Simulation summary

| crystal | symmetry | functional | remark | formation energy per atom [eV atom⁻¹] | experiment |
|---|---|---|---|---|---|
| LiTaO$_3$ (lithium metatantalate) | No. 63 | DFT (r2SCAN) | doubtful: it includes the strain energy of another functional's geometry | -2.77 | LiTaO3 (hexagonal, R3c): formation enthalpy -2.9418 eV/atom (298 K) |
| MnVAsSb | No. 156 | WC | doubtful: it includes the strain energy of another functional's geometry | -0.15 | - |
| AgH$_4$BiO$_4$ | No. 10 | MACE-MPA-0 (machine-learned potential) | doubtful: it includes the strain energy of another functional's geometry | -0.98 | - |
| Cu$_3$Te$_2$Se | No. 187 | DFT (PBE) | - | 0.12 | - |
| RhCu$_3$ | No. 67 | DFT (PBEsol) | - | 0.12 | - |
| MnPtSb | F-43m | SevenNet-l3i5 (machine-learned potential) | - | -0.40 | - |
| TaNbP$_2$ | No. 156 | DFT (PBEsol) | - | -0.14 | - |
| BaSrZr$_2$O$_6$ | No. 25 | DFT (PBE) | - | -3.28 | - |
| Li$_4$GeSiS$_6$ | No. 8 | DFT (PBE) | - | -0.99 | - |
| MoPtSe$_4$ | No. 187 | r²SCAN+rVV10 | doubtful: it includes the strain energy of another functional's geometry | -0.31 | - |
| HgF$_2$ (mercury difluoride) | No. 136 | r²SCAN+rVV10 | doubtful: it includes the strain energy of another functional's geometry | -1.56 | HgF2 (Fm-3m): formation enthalpy -100 kcal/mol (298 K) |
| NiSn$_4$ | No. 68 | vdW-DF | - | 0.05 | - |
| CuSbS2 | R3m | DFT (LDA) | - | -0.13 | CuSbS2 (Pnma): formation enthalpy -127 kJ/mol (at 298 K, by electromotive force measurements) |
| RhRuAl$_2$ | No. 123 | DFT (PBE) | - | -0.90 | - |
| ZrVCN | No. 123 | DFT (PBE) | doubtful | -0.96 | - |
| Mg$_3$S$_2$Se | No. 156 | DFT (r2SCAN) | - | -1.59 | - |
| RbCoTa$_2$O$_7$ | No. 51 | PBE+U | - | -2.72 | - |
| NbMoN$_2$ | No. 164 | DFT (LDA) | - | -1.36 | - |
| Na2H2OS | Pm | DFT (PBE) | - | -0.97 | - |
| AuBiS$_2$ | No. 187 | PET-OMAD-S (machine-learned potential) | - | -0.13 | - |
| Cu6RuPdN2 | P4/mmm | DFT (PBE) | - | 0.37 | - |
| AlB$_3$N$_4$ | No. 44 | PET-MAD-S 1.6 (machine-learned potential) | doubtful: it includes the strain energy of another functional's geometry | -0.98 | - |
| Ba$_2$ZrTiO$_6$ | No. 225 | BLYP | - | -3.52 | - |
| Ta$_2$VC$_3$ | No. 164 | DFT (PBE) | - | -0.57 | - |
| PtNiSi | No. 119 | DFT (PBEsol) | - | -0.63 | - |
| Cd$_2$Hg$_2$ZnTe$_5$ | No. 160 | SevenNet-0 (machine-learned potential) | - | -0.36 | - |
| HfZr$_2$SnS$_8$ | No. 82 | DFT (PBE) | doubtful: it includes the strain energy of another functional's geometry | -1.09 | - |
| NbTa$_3$Si$_4$ | No. 47 | LAK | doubtful: it includes the strain energy of another functional's geometry | -0.19 | - |
| SrMg$_2$Al | No. 123 | PET-MAD-S 1.6 (machine-learned potential) | - | 0.03 | - |
| In2B3Al3N8 | Pm | DFT (PBEsol) | doubtful: it includes the strain energy of another functional's geometry | -0.80 | - |
| CoCu7In4 | P-3m1 | DFT (PBEsol) | - | 0.08 | - |
| cubic lead(II) titanate | - | MS2 | - | -2.34 | PbTiO3 (P4mm): formation enthalpy -1191 kJ/mol (single crystal, 298 K, Knudsen effusion mass spectrometry with DSC heat capacities) |